Task: estimate the GGA-PBE result for the V-Ni-Ga compound VNi$_9$Ga$_2$ (P4/mmm).
Answer: net magnetic moment μ 0.00 Bohr magnetons per atom

Task: estimate the GGA-PBE result for Pd$_8$PI (P$\bar{4}$).
Answer: DOS within ~0.2 eV of E$_F$ 0.474 states/eV per atom, Voigt–Reuss–Hill shear modulus 33.32 GPa, modulus of elasticity (Hill average) 91.58 GPa, elastic stiffness coefficient c$_{11}$ 169.2 GPa, elastic stiffness coefficient c$_{12}$ 104.5 GPa and elastic stiffness coefficient c$_{13}$ 103.8 GPa

Q: What does GGA-PBE give for Mo3Ru3Al5 (Cm) (+2.4% biaxial strain in the (001) plane, other dimensions held)?
A: The calculated band gap is 0.00 eV.

Q: What does GGA-PBEsol give for TaVWN$_3$ (tantalum vanadium tungsten nitride) (Amm2) (P = 6 GPa)?
A: The DOS within ~0.2 eV of E$_F$ is 0.389 states/eV per atom.

Task: estimate the MS2 result for ordered LuGa$_{0.5}$Al$_{0.5}$O$_3$ (R3) (remark: doubtful: it includes the strain energy of another functional's geometry).
Answer: E$_{form}$ -2.94 eV per atom

Task: estimate the r2SCAN+D4 result for CuAu-I ordered In$_{0.5}$Ga$_{0.5}$As (P$\bar{4}$m2).
Answer: mean atomic volume 25.2 Å3/atom

Task: estimate the GGA-PBE result for the Au-Ag compound Au$_5$Ag$_2$ (R$\bar{3}$m) (under biaxial strain of +1.5% in the (0001) plane).
Answer: DOS within ~0.2 eV of E$_F$ 0.290 states/eV per atom, energy difference ΔE with respect to the unstrained lattice 4.559 meV/atom and mean in-plane stress (negative in compression) 2.461 GPa

Q: What does optB88-vdW give for the Nb-Mo compound NbMo$_2$ (I4/mmm)?
A: The mean atomic volume is 16.5 Å3/atom.

Task: estimate the PBE+D3 result for InGaSb2 (P3m1).
Answer: mean atomic volume 32.4 Å3/atom

Q: What does GGA-PBEsol give for the Zr-Fe-Al compound ZrFe$_4$Al$_8$ (I4/mmm) ((101)-layered antiferromagnetic order) (remark: doubtful: the average over energy may be far from the value at the Fermi level itself, and can even change the other way)?
A: The DOS within ~0.4 eV of E$_F$ is 0.959 states/eV per atom.

Q: What does GGA-PBEsol give for Si$_2$N$_2$O (Cmc2$_1$) (uniaxial [001] strain of +2%)?
A: The maximum first-shell O–neighbour separation r$_{max}$ is 1.632 Å and the mean strain normal to the load axis is -0.229 %.

Task: estimate the GGA-PBEsol result for CsCl-type CsBr (Pm-3m) (remark: without LO-TO splitting).
Answer: ω$_{max}$(Γ) 69 1/cm
In experiments on it, the highest zone-centre phonon is 76.39 cm⁻¹ (measured phonon dispersion).

Q: What does PBE+D3 give for AlBP$_2$ (P3m1)?
A: The mean atomic volume is 15.9 Å3/atom.

Task: estimate the vdW-DF result for NaCu$_3$O$_2$ (sodium copper oxide) (R$\bar{3}$m) (P = 10 GPa).
Answer: mean atomic volume 14.0 Å3/atom

Q: What does GGA-PBE give for KTaO$_3$ (potassium tantalum oxide) (R$\bar{3}$) (remark: doubtful)?
A: The effective mass of electrons is 2.88 mₑ.
When KTaO3 (perovskite, Pm-3m) is measured, the electron mass is 0.8 m_e (density-of-states, Seebeck coefficient).

Task: estimate the GGA-PBEsol result for the Y-Ta-Re-Zn compound YTaReZn (F$\bar{4}$3m).
Answer: mean atomic volume 17.8 Å3/atom

Q: What does GGA-PBEsol give for HfMn$_6$Ge$_6$ (hafnium manganese germanide) (P6/mmm)?
A: The mass per unit volume is 8.925 g cm⁻³, the mean distance to the closest neighbouring atom is 2.500 Å, the cell parameter a is 5.036 Å, the cell length c is 7.997 Å and the average first-shell bond length around the Ge site is 2.682 Å.

Task: estimate the GGA-PBE result for tetragonal SmCo4Sb6 (I-42m, tetragonal).
Answer: cell parameter a 6.954 Å and cell length c 9.264 Å

Q: What does GGA-PBEsol give for ordered PbS$_{0.75}$Se$_{0.25}$ (Pmmm) (-3.6% biaxial (001) strain at constant perpendicular cell length)?
A: The energy difference ΔE with respect to the unstrained lattice is 32.64 meV/atom and the mean in-plane stress (negative in compression) is -5.914 GPa.

Q: What does GGA-PBEsol give for K$_4$CrPtF$_{12}$ (potassium chromium platinum fluoride) (R$\bar{3}$m) (remark: doubtful: it includes the strain energy of another functional's geometry)?
A: The E$_{form}$ is -2.45 eV per atom.

Q: What does GGA-PBE give for ordered Sn$_{0.5}$Si$_{0.5}$C (P3m1) (P3m1 configuration, 38% heteroatomic pairs)?
A: The effective mass of electrons is 0.38 mₑ.

Q: What does r²SCAN give for Ga$_6$P$_5$As (C222)?
A: The calculated smallest direct gap is 1.786 eV.

Q: What does GGA-PBE give for LaYO$_3$ (lanthanum yttrium oxide) (P3m1) (under biaxial strain of +1.2% in the (0001) plane)?
A: The energy difference ΔE with respect to the unstrained lattice is 3.134 meV/atom and the mean in-plane stress (negative in compression) is 2.840 GPa.

Q: What does GGA-PBEsol give for LaAgO$_2$ (lanthanum silver oxide) (P$\bar{6}$m2) (under biaxial strain of -3% in the (0001) plane)?
A: The D(E$_F$) is 0.037 states/eV per atom, the energy difference ΔE with respect to the unstrained lattice is 20.19 meV/atom and the mean in-plane stress (negative in compression) is -6.510 GPa.

Q: What does r²SCAN give for NaCl-type ScAs (under biaxial strain of +2% in the (001) plane)?
A: The DOS within ~0.2 eV of E$_F$ is 0.106 states/eV per atom, the energy difference ΔE with respect to the unstrained lattice is 10.31 meV/atom and the mean in-plane stress (negative in compression) is 3.994 GPa.

Task: estimate the HSE result for ordered InP$_{0.5}$As$_{0.5}$ (P$\bar{4}$m2) (under biaxial strain of -1.5% in the (001) plane).
Answer: calculated band gap 0.69 eV

Q: What does MACE-MPA-0 (machine-learned potential) give for the Ti-Nb-Mo-Co compound TiNb$_2$Mo$_3$Co$_7$ (R3m)?
A: The lowest zone-centre optic mode frequency (negative when imaginary) is 75.44 1/cm.

Task: estimate the GGA-PBEsol result for Cu$_2$OS (P2$_1$/m) (keeping the Fe$_2$OS lattice).
Answer: mean distance to the closest neighbouring atom 2.197 Å and mean Cu-site bond distance (CN = 8) 2.399 Å

Q: What does r2SCAN+D3(BJ) give for ordered NbS$_{1.25}$Se$_{0.75}$ (P3m1) (under biaxial strain of +1% in the (0001) plane)?
A: The lattice strain perpendicular to the (0001) planes is -0.348 %.

Q: What does PBE+rVV10L give for MoSSe (P$\bar{6}$m2)?
A: The effective mass of electrons is 0.63 mₑ.

Q: What does r²SCAN give for MgScSe$_2$I (I$\bar{4}$m2) (P = 3 GPa)?
A: The calculated smallest direct gap is 2.278 eV.

Q: What does PET-OMat-S (machine-learned potential) give for NbN (niobium nitride) (I4$_1$md) (under biaxial strain of -2% in the (100) plane)?
A: The energy difference ΔE with respect to the unstrained lattice is 19.84 meV/atom and the mean in-plane stress (negative in compression) is -14.78 GPa.